{"compound": "W2Si", "space_group": "P-31m, trigonal", "method": "PET-OMAD-S (machine-learned potential)", "volume [Å³ per atom]": 17}
{"compound": "MoCr3", "space_group": "Cmcm", "method": "DFT (PBEsol)", "volume [Å³ per atom]": 12}
{"compound": "HfTiNi2Cu2In2", "space_group": "I-4, tetragonal", "method": "BEEF-vdW", "volume [Å³ per atom]": 16}
{"compound": "HfTi3Si2Ge2", "space_group": "Pm, monoclinic", "system": "[001] axis strained uniaxially by +1%", "method": "DFT (PBEsol)", "volume [Å³ per atom]": 16}
{"compound": "Ag5Al3", "space_group": "C2/m", "method": "HISS", "volume [Å³ per atom]": 17}
{"compound": "KAsSn2O6", "space_group": "Amm2, orthorhombic", "system": "at 6 GPa", "method": "PET-OMAD-S (machine-learned potential)", "volume [Å³ per atom]": 13}
{"compound": "BaAg2", "space_group": "P6/mmm, hexagonal", "method": "r2SCAN meta-GGA", "volume [Å³ per atom]": 30, "expt.": "BaAg2 (Imma): volume = 27.99 Å³/atom (293 K, diffraction)"}
{"compound": "Cu2InAlS2Se2", "space_group": "P1, triclinic", "system": "at 6 GPa", "method": "HSE06 hybrid DFT", "volume [Å³ per atom]": 20}